Computed values

Calculations on Cu<sub>4</sub>Sc<sub>3</sub>Ti [P4/mmm] with SOGGA yield a net magnetic moment of 0.11 μB/atom. Calculations on lutetium sulfide [Pnma] with DSH yield a calculated band gap of 1.84 eV. Experimentally, Lu2S3 (R-3c) has a band gap of 3.44 eV (295 K, optical absorption edge). Calculations on BaBr<sub>5</sub>SbSr<sub>3</sub> [Imm2] ((010) in-plane biaxial strain of -1.6%) with DFT-r2SCAN yield a static dielectric constant of 8.2. With DFT-r2SCAN, we obtain for CuV<sub>2</sub>Zn [P4mm] a resistivity times mean free path, ρλ (in the basal plane) of 5.724 10⁻¹⁶ Ω m² and a resistivity times mean free path, ρλ (along c) of 23.57 10⁻¹⁶ Ω m². Calculations on In<sub>2</sub>Mn [P4/mmm] with DFT-PBEsol yield an elastic constant C12 of 9.65 GPa, an elastic constant C13 of 45.59 GPa, an elastic constant C33 of 213.1 GPa, an elastic constant C44 of 41.25 GPa, a largest spin moment on one atom of 2.408 μB and a Poisson's ratio (Hill average) of 0.248. With DFT (LDA), we obtain for In2B4As3Sb3 [P3m1] a formation energy of 0.30 eV/atom. Calculations on AgCuGeHgSe<sub>3</sub>Te [P1] with DFT (LDA) yield a volume of 25.5 Å³/atom. With DFT-PBEsol, we obtain for BaCu2VS4 [I222] a volume of 21.3 Å³/atom. Calculations on BaSe<sub>3</sub>Si [C2/m] with r²SCAN+D4 yield a mean electron effective mass of 0.72 m_e. With r²SCAN+D3(BJ), we obtain for HfPtSe<sub>6</sub>Sn [Cm] a volume of 24.3 Å³/atom. Calculations on GaIn<sub>3</sub>N<sub>7</sub>Sc<sub>3</sub> [R3m] with DFT-PBEsol yield an elastic constant C13 of 98.74 GPa, an elastic constant C33 of 394.4 GPa, an elastic constant C44 of 110.5 GPa, a Poisson's ratio (Hill average) of 0.250, a longitudinal speed of sound in a polycrystal of 7.324 km/s and a transverse speed of sound in a polycrystal of 4.231 km/s. Calculations on HfZrTi2N4 [Pmm2] with PET-MAD-S 1.6 (machine-learned potential) yield a shear modulus (Hill average) of 180.7 GPa, a Young's modulus (Hill average) of 433.0 GPa, a Poisson's ratio (Hill average) of 0.198, a longitudinal speed of sound in a polycrystal of 7.650 km/s, a transverse speed of sound in a polycrystal of 4.694 km/s and an elastic Debye temperature of 700.8 K. Calculations on Nb5Ge [Cmmm] with DFT-PBEsol yield a density of states within about 0.4 eV of the Fermi level of 0.861 states/eV per atom, a shear modulus (Hill average) of 36.36 GPa, a Young's modulus (Hill average) of 102.3 GPa, a highest zone-centre vibration of the computed cell of 251.3 cm⁻¹, a Poisson's ratio (Hill average) of 0.407 and a longitudinal speed of sound in a polycrystal of 5.148 km/s. Calculations on Cu<sub>2</sub>InRh [P4/mmm] (+1.2% [001] uniaxial strain) with TM yield a volume of 14.1 Å³/atom. With DFT-PBEsol, we obtain for LiHfPtIn [F-43m] a hole mass (harmonic mean over directions) of 0.573 m_e, a shear modulus (Hill average) of 72.62 GPa, a Young's modulus (Hill average) of 185.4 GPa, an elastic constant C11 of 194.1 GPa and an elastic constant C12 of 110.5 GPa. With r²SCAN+rVV10, we obtain for α-molybdenum ditelluride ((0001) in-plane biaxial strain of +2%) an energy relative to the unstrained cell of 9.229 meV/atom and a mean in-plane stress, positive in tension of 2.897 GPa.